Simulation summary

Calculations on Sr4PdZn3 (Pmm2) with r2SCAN yield a compression modulus of 28 GPa.

Calculations on the (100) face of orthorhombic La11LuGa20O48 (No. 22) with r2SCAN (remark: may be polar) yield an E_surf of 1.39 J/m^2.

With r2SCAN, we obtain for the (001) face of orthorhombic Y5Se3 (No. 62) an E_surf of 0.72 J/m^2.

With r2SCAN, we obtain for cubic MgPt (No. 198) a formation energy of -0.75 eV atom⁻¹. Experimentally, it has a formation enthalpy of -157 kJ/mol, or -0.816 eV per atom (give or take 0.022, at 298 K, by solution calorimetry).

With r2SCAN, we obtain for hexagonal La2Pt7Al12 (No. 174) a mean atomic volume of 17.2 Å³ per atom.

Calculations on wurtzite zinc(II) sulfide (No. 186) with HSE06 yield a computed minimum direct band gap of 3.49 eV. Experimentally, it has a band gap of 3.91 eV (2H, 2 K, gap at Gamma).

Calculations on CaMn2Ge2 (I4/mmm) with r2SCAN yield a crystal density of 5.18 g cm⁻³, an energy relative to the most stable decomposition products of -77 meV per atom, a cohesive energy of 3.78 eV atom⁻¹ and a density of states at the Fermi level of 0.24 per eV per atom.

With r2SCAN, we obtain for trirutile zinc tantalate a mean atomic volume of 11.5 Å³ per atom. In the lab, ZnTa2O6 (Pbcn) shows a volume of 11.32 Å³/atom (diffraction).

With the tool for HSE06 with many-body dispersion, we obtain for 2H-MoTe2 (P63/mmc) (scheme: MBD-FI, parts: layers) an exfoliation energy (HSE06, no vdW correction) of -1.0 meV Å⁻².

Calculations on Zn on Ga's site in Ca2Ga2O5 (Ima2) with the study of a defect (r2SCAN, against HSE06's band edges, with one trapped carrier's self-interaction removed) yield an energy of formation of the defect with the Fermi energy at the gap centre, in the growth limit that favours it of 0.22 eV and a defect formation energy at mid-gap on the lowest-energy site under the most favorable growth conditions of 0.04 eV.

With r2SCAN+rVV10, we obtain for monoclinic Zr5As2Te4 (No. 12) (remark: the magnetic order is undecided) a max. atomic moment of 0.17 μB, a μ_0M of 0.02 T, an absolute spin polarisation at the Fermi level of 8 % and a magnetic energy difference ΔE = E_other − E_FM (lowest-energy other order) of 2 meV per magnetic atom.

With r2SCAN, we obtain for Rh5Pt4 (I4/mmm) a crystal density of 16.58 g cm⁻³, an energy relative to the most stable decomposition products of 5 meV per atom, a cohesive energy of 5.57 eV atom⁻¹ and a density of states at the Fermi level of 1.60 per eV per atom.

With G0W0 from r2SCAN, we obtain for orthorhombic Na2Ca2(CO3)3 (No. 38) a computed G0W0 band gap of 8.22 eV. Experimentally, Na2Ca2(CO3)3 (Amm2) has an optical gap of 6.05 eV (powder, UV cutoff edge in diffuse reflectance).

With r2SCAN+rVV10, without spin-orbit coupling, averaged at 300 K, over all directions, we obtain for melilite-type Ba2CdGe2O7 a direction-averaged hole mass of 4.28 mₑ.

Calculations on stannite-type Cu2CdSiTe4 (start: HSE06) with G0W0 from HSE06 yield a smallest direct quasiparticle gap from G0W0 on top of HSE06 of 1.35 eV and an excess of the smallest direct quasiparticle bandgap over the fundamental one in one-shot GW from HSE06 of 0.00 eV.

With r2SCAN+rVV10, we obtain for hexagonal Sc6RuBi2 (No. 189) a shear modulus of 41 GPa and a Young's modulus of elasticity of 104 GPa.

With r2SCAN, we obtain for orthorhombic Sr2Au5Sn3 (No. 72) a net magnetization of 0.00 Bohr magnetons per atom.

With HSE06, we obtain for cubic Sn6SiO8 (No. 216) a computed minimum direct band gap of 2.44 eV and a computed fundamental gap including spin–orbit effects of 2.07 eV.

With r2SCAN, we obtain for Hf2Ir6H (Fm-3m) a compression modulus of 299 GPa.

Calculations on Zn at infinite dilution in orthorhombic CoGaGe2 (No. 63) with r2SCAN yield a dilute heat of solution of Zn of -0.72 eV, a ΔH_sol(Zn) at saturation of -0.60 eV and a relaxation volume of the Zn solute of -4.8 Å^3.

Calculations on the (110) face of tetragonal Hf3Ge2 (No. 127) with r2SCAN yield an E_surf of 2.10 J/m^2.

With PBEsol, we obtain for the (210) face of cubic BaSrMgWO6 (No. 216) an E_surf of 1.17 J/m^2.

With HSE06, we obtain for K3AsSe3 (P213) a computed minimum direct band gap of 3.00 eV.

Calculations on hexagonal LuAl3C3 (No. 194) with the study of doping limits (r2SCAN, against HSE06's band edges) yield an n-type Fermi-level pinning position below the conduction band edge of -1.04 eV, a Fermi-level limit for hole doping, measured upward from the top of the valence band of -0.20 eV and a lesser of the p-type doping limit above E_V and the n-type doping limit below E_C of -1.04 eV.